{"formula": "rutile-type tungsten dioxide", "case": "+1.2% biaxial strain in the (001) plane", "xc": "DFT-PBE", "atomic volume [Å³/atom]": 11.3, "experiment": "unstrained WO2 (P21/c): volume 11.09 Å³/atom (diffraction)"}
{"formula": "titania-B", "xc": "DFT (LDA)", "atomic volume [Å³/atom]": 11.5, "experiment": "TiO2 (P42/mnm): volume 10.41 Å³/atom (diffraction)"}
{"formula": "cubic double perovskite CoPb₂TeO₆", "case": "+2% biaxial strain in the (001) plane", "xc": "DFT-PBE", "remark": "not the ground state", "atomic volume [Å³/atom]": 13.4, "experiment": "unstrained CoPb2TeO6 (Fm-3m): volume 12.82 Å³/atom (diffraction)"}
{"formula": "Sn₃Ge", "sg": "P4̄m2", "case": "-1.6% biaxial strain in the (001) plane", "xc": "DFT-PBE", "atomic volume [Å³/atom]": 32.8}
{"formula": "cobalt monogermanide", "sg": "Pnma", "xc": "PET-OMat-S (machine-learned potential)", "atomic volume [Å³/atom]": 13.3}
{"formula": "fluorite-type cobalt disilicide", "xc": "MACE-MPA-0 (machine-learned potential)", "atomic volume [Å³/atom]": 13.0, "experiment": "volume 12.87 Å³/atom (diffraction)"}
{"formula": "CdHgS₂", "sg": "F4̄3m", "xc": "Stillinger-Weber (force field)", "atomic volume [Å³/atom]": 25.0}
{"formula": "LaLiOS", "sg": "P4/nmm", "xc": "PET-MAD-S 1.6 (machine-learned potential)", "atomic volume [Å³/atom]": 17.6}